When F6 In1 Zn1 in R-3, rhombohedral (shear strain of +1.8% between the [0001] and [1-100] directions) is calculated with HSE06 (remark: without LO-TO splitting), the highest phonon wavenumber at q = 0 (without LO–TO splitting) is 563 1/cm.
We ran HSE06 on Lu3 Nb1 O7 in Cmcm, orthorhombic and found that its lowest optical phonon frequency at Γ (imaginary shown as negative) is -94.51 1/cm.
We ran LDA (VWN) on BaAuIn3 in I4mm (+2% biaxial strain in the (110) plane) and found that its density of states within about 0.2 eV of the Fermi energy is 0.419 states/eV per atom.
When zinc-blende SrO in F-43m is calculated with HSE06 (remark: doubtful: it includes the strain energy of another functional's geometry), the E_form is -2.6 eV atom⁻¹. When SrO (Fm-3m) is measured, the formation enthalpy is -592 kJ/mol (298 K, Kubaschewski thermochemical tables).
We ran PBEsol on LiBC4P4 in P-43m and found that its lowest optical phonon frequency at Γ (imaginary shown as negative) is -35.32 1/cm, its ε∞ (isotropic average) is 3.167, its zero-frequency electronic refractive index (directional average) is 1.780 and its ne − no is 0.000.
We ran PBEsol on Hg2 S1 Se4 Te1 Zn4 in C2, monoclinic and found that its incompressibility is 59 GPa.
We ran PBEsol on B2 Cu1 Ti2 in P4/mbm, tetragonal and found that its computed band gap Eg is 0.0 eV.
We ran HSE06 on Hg1 P2 in Pna2_1, orthorhombic (+1.5% [001] uniaxial strain, lateral dimensions fixed) and found that its computed band gap Eg is 1.9 eV.
When S6 Sb1 Sc1 Zn2 in R3, rhombohedral is calculated with LDA, the directionally averaged hole effective mass (harmonic mean) is 0.802 m_0.
When Al2 Mn3 Zr1 in P4/mmm, tetragonal is calculated with PBEsol (remark: doubtful: it relaxed to a cell whose proportions differ from the given one's by over 8%), the lowest optical phonon frequency at Γ (imaginary shown as negative) is 133.1 1/cm.
We ran PET-OMAD-S (machine-learned potential) on Ag1 Al4 Au3 in I4mm, tetragonal and found that its highest zone-center phonon frequency of the computed cell is 332.7 1/cm.
When Au1 Pd1 Zn10 in C2/m, monoclinic is calculated with PET-OMat-S (machine-learned potential), the mean atomic volume is 15 A^3/atom.
When Ca1 Er2 S3 in P-3m1, trigonal is calculated with TASK, the density of states within about 0.2 eV of the Fermi energy is 1.089 states/eV per atom, the spin polarization near the Fermi level is -82.97 % and the maximum local spin moment is 2.539 μ_B.
We ran SCAN+rVV10 on Be3 Hg1 S2 Se2 in Pmm2, orthorhombic (-0.8% equibiaxial strain in (001)) and found that its mean atomic volume is 18 A^3/atom.
We ran PET-MAD-S 1.6 (machine-learned potential) on CoSb3 in Im-3 (at 1 GPa) and found that its mean atomic volume is 23 A^3/atom. In experiments on CoSb3 (Im-3) at ambient pressure, the volume is 23.05 Å³/atom (diffraction).
When Al1 N3 Sc2 in I4/mmm, tetragonal (+2.25% [001] uniaxial strain, lateral dimensions fixed) is calculated with SCAN, the computed band gap Eg is 0.7 eV.
When Li1 N1 Se1 Sr2 in P4/mmm, tetragonal is calculated with PET-OMAD-S (machine-learned potential), the Voigt–Reuss–Hill shear modulus is 45.27 GPa, the E_Hill is 107.2 GPa, the elastic stiffness constant C11 is 134.3 GPa, the elastic stiffness constant C12 is 27.26 GPa, the elastic stiffness constant C13 is 5.59 GPa and the elastic stiffness constant C33 is 163.7 GPa.
When C2 Hf1 Nb1 in R-3m, rhombohedral is calculated with PET-OMat-S (machine-learned potential), the mean atomic volume is 12 A^3/atom.
We ran GAM on Ti6Al2C in P-62m and found that its mean atomic volume is 15 A^3/atom.
We ran HSE06+D3 on Br4 Si1 in I-42m, tetragonal (under 4 GPa pressure) and found that its dilatation ΔV/V is -28.03 %.
When Ag2 Cd1 S2 Te2 V1 in Fmm2, orthorhombic is calculated with HSE06, the magnetization M is 0.1 μ_B/atom.
When LiC2O2 in C2/m is calculated with vdW-DF3-opt1 (remark: without LO-TO splitting), the highest phonon wavenumber at q = 0 (without LO–TO splitting) is 1827 1/cm.
We ran PBEsol on BaPdSiGe2 in I4mm (remark: without LO-TO splitting) and found that its highest phonon wavenumber at q = 0 (without LO–TO splitting) is 283 1/cm.
When Ag1 Co1 Ni1 in I4mm, tetragonal is calculated with PBEsol, the magnetization M is 0.8 μ_B/atom.